compound & symmetry & system & functional & calculated E$_{gap}$ [eV] & experiment \\
\hline
rhombohedral CsGeBr3 & R3m & +0.75% shear strain between [0001] and [11-20] & GGA-PBEsol & 0.48 & - \\
W$_2$B & I4/mcm, no. 140 & (001) in-plane biaxial strain of -2% & SCAN & 0.00 & unstrained W2B (I4/mcm): band gap 0 eV (a metal, no gap) \\
Ni$_3$Ru$_2$Al$_3$ & Pmm2, no. 25 & - & revTPSS & 0.00 & - \\
Cs2TiCl3Br3 & R3m & at 4.5 GPa & TPSS & 1.55 & - \\
MoSeS & - & free-standing 2D crystal & GGA-PBE & 1.52 & - \\
cubic CaZrO3 & Pm-3m & - & HSE & 4.86 & - \\
NaNbS$_2$ & P6$_3$/mmc, no. 194 & (0001) in-plane biaxial strain of -1.5% & GW (G₀W₀@PBE) & 1.01 & - \\
PtSe$_2$ & - & free-standing 2D crystal, both in-plane lattice constants changed by +1.5% & GGA-PBE & 1.34 & - \\
ZnHgTe$_2$ & P-4m2, no. 115 & - & GGA-PBE & 0.16 & - \\
Fe$_2$CTe & Pmc2$_1$, no. 26 & - & SCAN & 0.00 & - \\
Hf$_2$Zr$_2$NbN$_5$ & Cm, no. 8 & - & r²SCAN & 0.00 & - \\
alpha-CsCl & Pm-3m & +0.75% biaxial strain in the (111) plane & B3PW91 & 7.07 & unstrained CsCl (Pm-3m): band gap 8.2 eV \\
Hg2TeS & Cm & on the lattice of Cd2TeS & rev-vdW-DF2 & 0.00 & - \\
YIn$_4$N$_5$ & C2/m, no. 12 & - & r²SCANh & 1.40 & - \\
In$_2$PSb & P4/mmm, no. 123 & - & GGA-PBEsol & 0.00 & - \\
rocksalt LiBr & Fm-3m, no. 225 & - & GW (G₀W₀@PBE) & 7.43 & band gap 7.95 eV (NaCl structure) \\
Pb$_3$Ge$_2$Si & P3m1, no. 156 & at 0.5 GPa & GGA-PBE & 0.00 & - \\
Os$_3$NiSb$_3$As$_5$ & Pm, no. 6 & (001) in-plane biaxial strain of -2% & rev-vdW-DF2 & 0.00 & - \\
VNbS$_4$ & Cmmm, no. 65 & at 8 GPa & LDA & 0.00 & - \\
Ti$_4$Co$_5$Pt & P4/mmm, no. 123 & (001) in-plane biaxial strain of +2% & GGA-PBEsol & 0.00 & - \\
SnSSe & P-3m1 & - & GW (G₀W₀@PBE) & 1.24 & SnSSe (alloy, P-3m1): band gap 1.59 eV (nanostructure, diffuse reflectance) \\
Mg$_2$CdZnO$_4$ & P4/mmm, no. 123 & (100) in-plane biaxial strain of -0.5% & PW91 & 0.22 & - \\
YIn$_2$N$_3$ & P-3m1, no. 164 & - & GGA-PBE & 0.74 & - \\
AlB7N8 & Cmm2 & - & PBE+D2 & 3.98 & - \\
AuAg2In & Fm-3m & at 12 GPa & GGA-PBEsol & 0.00 & - \\
CaS & F-43m & - & HSE & 4.63 & CaS (Fm-3m): band gap 4.41 eV \\
Cs2PdC2 & P-3m1 & - & GW (G₀W₀@PBE) & 2.32 & - \\
BiAlS$_3$ & R3c, no. 161 & - & PBEsol+D3 & 1.23 & - \\
GeBiGa$_3$Te$_7$ & P3m1, no. 156 & (0001) in-plane biaxial strain of +1.5% & GGA-PBEsol & 0.00 & - \\
InCu7O4 & C2/m & +0.75% biaxial strain in the (001) plane & PBE+U & 0.72 & - \\
InPO$_4$ & Pnma, no. 62 & +2.4% uniaxial strain parallel to [010] & PBE0@PBE & 5.55 & unstrained InPO4 (orthorhombic, Cmcm): band gap 4.5 eV \\
W$_3$Mo & R-3m, no. 166 & (0001) in-plane biaxial strain of +2% & optB88-vdW & 0.00 & - \\